Simulation summary

crystal	space group	case	theory	remark	result	measured
trigonal cesium antimony bromide (Cs3Sb2Br9)	P-3m1	-	r2SCAN+rVV10	-	ΔEf -1.35 eV per atom	-
trigonal ordered ZnSe0.2S0.8	P3m1	-	r2SCAN+rVV10	-	computed electronic band gap 2.17 eV	-
NiIrSi	Pnma	-	DFT-PBEsol	-	total magnetic moment per atom 0.00 Bohr magnetons per atom	-
triclinic NaC3H10P2O7N·H2O	P-1	-	r2SCAN+rVV10	-	total magnetic moment per atom 0.00 Bohr magnetons per atom	-
BiSb3Se6	Pmc21	-	DFT-HSE06	-	computed direct gap Eg^dir 1.38 eV	-
tetragonal LaMnRhSi2	I-4m2	(116) facet	DFT-r2SCAN	-	E_surf 1.49 J/m^2	-
monoclinic RbBiO2	C2/c	-	DFT-r2SCAN	-	ΔEf -1.46 eV per atom	-
orthorhombic CaAlO(BO3)	Ccc2	-	the RPA on formation and cohesion (on r2SCAN's orbitals)	-	RPA cohesive energy 6.08 eV per atom; random-phase-approximation (RPA) formation energy -3.19 eV per atom	-
cubic ordered Hf0.75Zr0.25C	Pm-3m	-	DFT-r2SCAN	-	bulk modulus B0 242 GPa	-
Na2AgAs	Cmcm	-	DFT-r2SCAN	-	computed electronic band gap 1.03 eV	-
orthorhombic SrCu2O3	Cmmm	-	r2SCAN+U	-	maximum local magnetic moment 0.59 μ_B; magnetisation μ0M 0.00 T; energy gain of the FM state over the most stable alternative spin configuration -167 meV per magnetic atom	-
rhombohedral Cs2Ba2O3	R-3m	-	DFT-HSE06	-	computed direct gap Eg^dir 2.39 eV	-
trigonal Zn3MnS4	P3m1	-	r2SCAN+rVV10	-	noncollinear (NCL) energy gain ΔE vs. the lowest collinear (CL) state 15.5 meV per magnetic atom; non-collinear energy gain ΔE at fixed cell and atomic positions 16.9 meV per magnetic atom; stabilisation energy of non-coplanar magnetic order with respect to the lowest-energy planar or collinear order 0.0 meV per magnetic atom; energy lowering from the trial's own spin structure to the most stable one found, whether collinear or non-collinear 15.5 meV per magnetic atom; angle between the closest noncollinear magnetic moments 120 °; resultant moment per magnetic site with spin orientations relaxed 0.00 μ_B	-
Ca2LaRuO6	Pc	-	r2SCAN+rVV10	-	shear modulus of elasticity 64 GPa; elastic modulus 167 GPa	-
Cu2V2O7	Fdd2	(120) surface	DFT-r2SCAN	may be polar	E_surf 0.59 J/m^2	-
rhombohedral V3Ru4Si	R-3m	(12-38) facet	DFT-r2SCAN	-	work function Φ 4.21 eV	-
orthorhombic SiSeS	Ima2	-	DFT-HSE06	-	computed electronic band gap 3.21 eV	-
rhombohedral CaGdO2	R-3m	-	DFT-r2SCAN	-	maximum local magnetic moment 6.95 μ_B; magnetisation μ0M 0.00 T; magnitude of the spin polarisation P at the Fermi energy 0.00 %; energy gain of the FM state over the most stable alternative spin configuration -25 meV per magnetic atom	-
orthorhombic Ba3VO6	Cmc2_1	-	r2SCAN+U	-	density 4.69 g cm⁻³; signed distance to the hull of all other phases (positive above) 99 meV per atom	-
orthorhombic SrCa3Pt	Cmmm	-	DFT-r2SCAN	-	ΔEf -0.49 eV per atom	-
tetragonal BaLaMgRuO6	I-4	-	r2SCAN+rVV10	-	density 6.59 g cm⁻³; signed distance to the hull of all other phases (positive above) 9 meV per atom; E_coh 5.93 eV per atom	-
triclinic Mn(C4H4N8)(OH)2·4H2O	P-1	-	r2SCAN+rVV10	-	density 1.90 g cm⁻³; E_coh 4.25 eV per atom	-
cubic neodymium zirconate (Nd2Zr2O7)	Fd-3m	-	DFT-r2SCAN	-	volume per atom 13.9 A^3/atom	volume 13.86 Å³/atom (diffraction)
orthorhombic V2Cr2C3	Cmcm	(023) facet	DFT-r2SCAN	-	E_surf 2.14 J/m^2	-
orthorhombic Y2GaAs	Cmcm	-	DFT-PBEsol	-	bulk modulus B0 75 GPa	-
orthorhombic Lu2Se2S	Fddd	-	r2SCAN+rVV10	-	hot-electron polar optical phonon emission time 10.1 fs; Fröhlich energy-loss rate per hot electron 1.992 eV/ps; hot-electron mass 0.398 m0; hot-hole polar optical phonon emission time 8.2 fs; hot-hole energy loss rate via polar optical phonon emission 2.460 eV/ps; m* of hot holes 0.781 m0	-
monoclinic Sb3O4F	P2/c	-	the RPA on formation and cohesion (on r2SCAN's orbitals)	-	RPA cohesive energy 3.91 eV per atom; random-phase-approximation (RPA) formation energy -1.56 eV per atom	-
tetragonal aluminium arsenate (AlAsO4)	I-4	-	diffusion Monte Carlo on cohesion (with LDA's fixed nodes, against r2SCAN)	-	DMC correction to the cohesive energy 0.05 eV per atom	-
orthorhombic ZnSnSbP	I2_12_12_1	-	r2SCAN+rVV10	-	ΔEf -0.12 eV per atom	-
Ruddlesden–Popper antiperovskite Li7O2Br3	-	element: Li, temperature: 600, vacancies: 2	PET-MAD, by classical dynamics	-	base-10 logarithm of the lithium tracer diffusivity D* (or its upper bound) at 600 K and 2% vacancies on the Li sublattice, by MD using a universal MLIP -7.09 cm²/s; log₁₀ Li-ion conductivity (or upper bound) at 600 K with 2% Li vacancies from MD with a universal interatomic potential -1.73 S/cm; activation energy for Li diffusion with 2% Li vacancies from MD with a universal potential 0.30 eV	-
hexagonal InGaO3	P6_3/mmc	-	r2SCAN+rVV10	-	volume per atom 11.4 A^3/atom	volume 11.42 Å³/atom (diffraction)
monoclinic AgMnAs2O7	C2	-	r2SCAN+U	-	ΔEf -1.39 eV per atom	-